First-principles data

formula, symmetry, system, experiment, functional, remark, result
Cu3Au-type TiIr₃, -, "La_Ti, 1 in 8", -, HSE06, doubtful: it includes the strain energy of another functional's geometry, substitution energy 3.5 eV
AgAlO2, P63/mmc, "Pb substituting for Ag, 1 in 8", "AgAlO2 (Pna21): optical gap 2.95 eV (at an unstated temperature, on a powder)", r2SCAN+rVV10, -, calculated widest gap near the Fermi level 0.692 eV; calculated gap between filled and empty levels 0.000 eV
tetragonal NaGaGeO₄, I4̄, "neutral Fᵢ, 35-atom cell", -, LDA, doubtful, calculated widest gap near the Fermi level 2.344 eV
triclinic AlGa₃P₂As₂, P1̄, -, -, r2SCAN+D4, -, volume 22 Å³ per atom
WTiMo2S8, P3m1, "neutral S vacancy (site 2 of 8), 36-atom cell", -, HSE06+D3(BJ), -, density of states within about 0.4 eV of the Fermi level 0.108 states/eV per atom
monoclinic Y₆GaAs₂Se₃, C2/m, "neutral As_Se (site 1 of 2), 36-atom cell", -, HSE06, -, density of states within about 0.4 eV of the Fermi level 0.218 states/eV per atom
tetragonal FrLiMgTe₂, I4̄m2, "neutral Mg_Li, 25-atom cell, from the pure elements", -, HSE06, doubtful: it includes the strain energy of another functional's geometry, formation energy 2.0 eV
rhombohedral WTi₂VC₄ (112̄0) surface, R3m, 4.5 Å film, -, SOGGA, -, density of states within about 0.2 eV of the Fermi level 0.610 states/eV per atom
monoclinic TaRuSi (010) surface, P2₁/m, 3.7 Å film, -, r2SCAN, -, surface energy 2.6 J/m²
tetragonal TiPtAl₅, P4/mmm, "neutral Vac_Al (11-fold site), 28-atom cell", -, vdW-DF-cx, -, density of states within about 0.4 eV of the Fermi level 0.461 states/eV per atom
La2HfRh4Ge3, P-4m2, "neutral Hf interstitial, 30-atom cell", -, optB88-vdW, -, density of states within about 0.4 eV of the Fermi level 0.582 states/eV per atom
monoclinic Li₃NbO₄ (trilithium niobate), P2/c, "Pb_Li (site 2 of 3), 1 in 12", -, HSE06, -, calculated widest gap near the Fermi level 1.908 eV; calculated gap between filled and empty levels 1.908 eV; net spin moment of the cell 1 μB; largest spin moment on one atom 0.512 μB
Li2H8AsPC2O6, P21, -, -, r2SCAN+D3(BJ), -, formation energy -1.2 eV per atom
orthorhombic GaAl₂As₂Sb (010) surface, Imm2, 6.2 Å film, -, HSE12s, -, calculated smallest direct gap 1.382 eV
cubic Y₃UBi₄, Pm3̄m, -, -, PET-OMat-S (machine-learned potential), -, bulk modulus 53 GPa
monoclinic Ag₂HgGeS₂Se₂, C2, "Ga_Hg, 1 in 4", -, HISS, -, calculated widest gap near the Fermi level 0.799 eV; calculated gap between filled and empty levels 0.000 eV